DFT results

According to r²SCAN, CaLaIrZn (Amm2) has an a of 4.137 Å, a unit cell dimension b of 4.176 Å, a length of lattice vector c of 11.38 Å, a mass per unit volume of 7.374 g/cc, a ⟨d<sub>NN</sub>⟩ of 2.824 Å and a shortest Ca–neighbor distance in the first coordination shell of 3.073 Å. According to TPSS, PdSn<sub>4</sub> (Ccce) (remark: doubtful) has an average DOS within approximately ±0.2 eV of the Fermi level of 0.418 states/eV per atom. According to PBEsol, TiPd<sub>2</sub> (I4/mmm) (P = 10 GPa) has an average DOS within approximately ±0.2 eV of the Fermi level of 0.661 states/eV per atom and a ⟨v<sub>F</sub>⟩ of 3.437 10⁵ m/s. According to PBEsol, PdFe<sub>4</sub>Co<sub>4</sub>Ni (P4mm) has an E<sub>form</sub> of -0.01 eV per atom. According to HSEsol, Pb<sub>5</sub>S<sub>2</sub>SeTe<sub>2</sub> (I4mm) (remark: doubtful: the cells may differ in a second way, such as a distortion that only some of them made, so their differences needn't come from the stated change) has a calculated band-gap energy of 0.91 eV. According to PBEsol, BaCaScNbO<sub>6</sub> (R3) (with the lattice vectors of BaSrScNbO<sub>6</sub>) (remark: doubtful: this method may have relaxed the cell to another structure than the given one) has a calculated band-gap energy of 3.00 eV. At the rev-vdW-DF2 level, VSn<sub>3</sub>S<sub>3</sub>Se<sub>5</sub> (Pm) shows an a of 5.992 Å, a unit cell dimension b of 3.708 Å, a length of lattice vector c of 13.08 Å, a mass per unit volume of 5.138 g/cc, a ⟨d<sub>NN</sub>⟩ of 2.564 Å and a β (conventional cell) of 92.26 deg. As measured, LaAlO3 (perovskite) has a band gap of 5.6 eV (d-state bandgap). At the r²SCANh level, cubic LaAlO3 (Pm-3m) shows a calculated band-gap energy of 4.78 eV. At the TM level, PdSe5 (C2/m) (remark: doubtful: it relaxed to a cell whose proportions differ from the given one's by over 8%) shows a calculated minimum vertical band gap of 0.357 eV. Experiment gives unstrained BiO2 (C2/c) a volume of 13.98 Å³/atom (diffraction). According to PET-MAD-S 1.6 (machine-learned potential), bismuth dioxide (BiO<sub>2</sub>) (C2/c) ((001) plane strained biaxially by +3%) has a volume of 14.7 Å³/atom. At the LDA level, TiPd<sub>2</sub>Ag<sub>4</sub> (C2/m) (P = 20 GPa) shows an average DOS within approximately ±0.2 eV of the Fermi level of 0.453 states/eV per atom. At the SCAN+rVV10 level, VHfS<sub>2</sub>Se<sub>2</sub> (C2/m) shows an average DOS within approximately ±0.2 eV of the Fermi level of 0.307 states/eV per atom, a spin polarisation near the Fermi level of 72.17 % and a largest single-site spin moment (m<sub>max</sub>) of 1.396 Bohr magnetons. At the PBEsol level, Zr<sub>2</sub>Ti<sub>2</sub>C<sub>3</sub>N (R-3m) shows an E<sub>form</sub> of -1.13 eV per atom. At the MGGAC level, Ni<sub>4</sub>Cu<sub>3</sub>Zn (I4/mmm) ((100) plane strained biaxially by -2.4%) shows a calculated band-gap energy of 0.00 eV. At the r²SCAN+rVV10 level, NbMoCo (Cm) shows an average DOS within approximately ±0.4 eV of the Fermi level of 0.969 states/eV per atom. According to r²SCAN, Co<sub>3</sub>Cu<sub>5</sub> (P4/mmm) has an average DOS within approximately ±0.2 eV of the Fermi level of 0.586 states/eV per atom, a spin polarisation near the Fermi level of -52.57 %, a largest single-site spin moment (m<sub>max</sub>) of 1.936 Bohr magnetons and an orbital part of the moment on the most strongly magnetic element of 0.059 Bohr magnetons.